Calculated properties

- AlB2-type YB₂ in P6/mmm, no. 191, -3.6% biaxial strain in the (0001) plane, other dimensions held: PBEsol ab-plane electron-phonon resistivity at 300 K 11.21 micro-ohm cm, e-ph resistivity at 300 K (I ∥ c) 15.88 micro-ohm cm, electron-phonon coupling constant λ 0.416, electron mean free path λ (300 K) 9.390 nm [observed: unstrained YB2 (P6/mmm): resistivity 39 μΩ cm (single crystal, in the basal plane, 293 K), resistivity 39 μΩ cm (300 K)]
- PtCu in P-6m2, on the lattice of AlCu: r2SCAN ab-plane electron-phonon resistivity at 300 K 3.767 micro-ohm cm, e-ph resistivity at 300 K (I ∥ c) 10.12 micro-ohm cm, electron-phonon coupling constant λ 0.191, electron mean free path λ (300 K) 19.17 nm